Computed values

SevenNet-l3i5+D3(BJ) (machine-learned potential) run on HfZrS3Se in P3m1, P substituting for Se, 1 in 4 finished: substitution energy = 1.7 eV
DFT (PBEsol) run on M-carbon (C) finished: computed band gap = 3.4 eV; vs experiment: C (phase not stated): band gap 5.48 eV (extrapolated to 0 K)
PBEsol+D3(BJ) run on hexagonal lanthanum oxysulphide(10-11) slab, 12.4-Å-thick slab finished: computed smallest direct gap = 2.871 eV
LAK run on monoclinic HgCd4MgSeS5 in Cm finished: computed band gap = 1.7 eV
DFT (PBEsol) run on cubic barium zirconium oxide in Pm-3m, vanadium substituting for zirconium, 1-in-8 replacement finished: computed widest gap near the Fermi level = 1.670 eV, computed gap between filled and empty levels = 0.080 eV; vs experiment: undoped BaZrO3 (cubic perovskite, Pm-3m): band gap 4.74 eV (UV-visible transmittance)
PBE+D3(BJ) run on monoclinic Mo2WS3Se3 in Cm, sheet, 1-layer-thick film (remark: doubtful) finished: ionization energy = 5.4 eV
DFT-LDA run on zinc-blende indium monoantimonide in F-43m finished: lattice constant a = 6.443 Å; vs experiment: a = 6.48 Å (cubic)
DFT-LDA run on trigonal GeSiCSn in P3m1 finished: density of states within about 0.2 eV of the Fermi level = 0.057 states/eV per atom